{"formula": "CdSeTeZn", "sg": "P3m1", "xc": "PBE+D3", "mean atomic volume [Å3/atom]": 28.8}
{"formula": "NbSSe", "case": "two-dimensional structure, +1.5% in-plane uniaxial strain perpendicular to the shortest lattice vector", "xc": "RPBE+SOC", "remark": "doubtful", "E_vac − EF [eV]": 5.54}
{"formula": "AsCoPdSb", "sg": "Pmm2", "case": "biaxially strained by -2.4% in the (001) plane", "xc": "DFT (PBEsol)", "mean atomic volume [Å3/atom]": 16.3}
{"formula": "Ba2O9SrZr3", "sg": "Pmm2", "xc": "DFT (PBEsol)", "remark": "doubtful", "reciprocal of the direction-averaged inverse hole effective mass [m_e]": 1.382}
{"formula": "O8Si3Sn", "sg": "R3m", "case": "1.5 GPa", "xc": "DFT (LDA)", "calculated band-gap energy [eV]": 3.63}
{"formula": "CeOS", "sg": "F-43m", "xc": "DFT (PBE)", "me* [m_e]": 2.81}
{"formula": "antifluorite Li2S", "sg": "Fm-3m", "case": "-1% biaxial strain in the (001) plane", "xc": "CHGNet 0.3.0+D3(BJ) (machine-learned potential)", "mean atomic volume [Å3/atom]": 14.0, "expt.": "unstrained Li2S (Fm-3m): volume = 15.62 Å³/atom (diffraction)"}
{"formula": "HgTe3Zn2", "sg": "P63mc", "xc": "PBE+D3(BJ)", "mean atomic volume [Å3/atom]": 30.2}